DFT (r2SCAN) run on Rh2MoGa (P4/mmm) finished: formation enthalpy = -0.5 eV atom⁻¹
DFT (r2SCAN) run on La7Ag2Te2 (Imm2) finished: formation enthalpy = -0.7 eV atom⁻¹
r²SCAN+rVV10 run on C4H10Sb (P-1) finished: formation enthalpy = -0.1 eV atom⁻¹
DFT (r2SCAN) run on Ca2ZnSi (Amm2) finished: formation enthalpy = -0.4 eV atom⁻¹
r²SCAN+rVV10 run on Cs4Ce3AgS8 (R-3m) finished: formation enthalpy = -1.7 eV atom⁻¹
DFT (r2SCAN) run on VCoPd (C2/m) finished: formation enthalpy = -0.2 eV atom⁻¹
DFT (r2SCAN) run on BaAu10Sn (Pmmm) finished: formation enthalpy = -0.2 eV atom⁻¹
DFT (r2SCAN) run on Co2Ni5Cu (Immm) finished: formation enthalpy = 0.1 eV atom⁻¹
DFT (r2SCAN) run on TaNbInC (P-3m1) finished: formation enthalpy = -0.5 eV atom⁻¹
DFT (r2SCAN) run on Co2Pd4As3 (Amm2) finished: formation enthalpy = -0.3 eV atom⁻¹
DFT (r2SCAN) run on Ni3Sn4 (C2/m) finished: formation enthalpy = -0.2 eV atom⁻¹ [experimental value: formation enthalpy -177.3 kJ/mol]
DFT (r2SCAN) run on Rh4IrIn5 (P4/mmm) finished: formation enthalpy = -0.4 eV atom⁻¹
DFT (r2SCAN) run on CaSc4 (I4/mmm) finished: formation enthalpy = 0.1 eV atom⁻¹
DFT (r2SCAN) run on Au3Sb2 (Ibam) finished: formation enthalpy = 0.0 eV atom⁻¹
r²SCAN+rVV10 run on In3Ga2Bi2 (C2/m) finished: formation enthalpy = 0.1 eV atom⁻¹
DFT (r2SCAN) run on Hf3VMn8 (Cm) finished: formation enthalpy = -0.1 eV atom⁻¹
DFT (r2SCAN) run on ScHfNi4Ga2 (P-6m2) finished: formation enthalpy = -0.6 eV atom⁻¹
r²SCAN+rVV10 run on KYPo2 (R-3m) finished: formation enthalpy = -1.4 eV atom⁻¹
DFT (r2SCAN) run on Ac2HgIO8 (C2/m) finished: formation enthalpy = -1.8 eV atom⁻¹
DFT (r2SCAN) run on Na3RhF7 (Cm) finished: formation enthalpy = -2.4 eV atom⁻¹
r²SCAN+rVV10 run on KAlBr6 (P1) finished: formation enthalpy = -1.1 eV atom⁻¹
DFT (r2SCAN) run on Pr6N3S4Br (Pnma) finished: formation enthalpy = -2.1 eV atom⁻¹
DFT (r2SCAN) run on CaCo2B6 (Immm) finished: formation enthalpy = -0.4 eV atom⁻¹
DFT (r2SCAN) run on BaPd5Bi2 (Immm) finished: formation enthalpy = -0.4 eV atom⁻¹
r²SCAN+rVV10 run on Cs2AgEuCl6 (Fm-3m) finished: formation enthalpy = -2.1 eV atom⁻¹
r²SCAN+U run on ZnV2O4 (P1) finished: formation enthalpy = -2.3 eV atom⁻¹
r²SCAN+rVV10 run on C17H17N3O2 (P-1) finished: formation enthalpy = 0.0 eV atom⁻¹
DFT (r2SCAN) run on Ag3ZnIn2 (C2/c) finished: formation enthalpy = 0.0 eV atom⁻¹
DFT (r2SCAN) run on ScPt2Cu (Pmmm) finished: formation enthalpy = -0.9 eV atom⁻¹
DFT (r2SCAN) run on Mo2Ga (I4/mmm) finished: formation enthalpy = -0.1 eV atom⁻¹
DFT (r2SCAN) run on Y2Au3Al6 (P-62m) finished: formation enthalpy = -0.7 eV atom⁻¹
DFT (r2SCAN) run on Ca2AuP2 (C2/m) finished: formation enthalpy = -1.0 eV atom⁻¹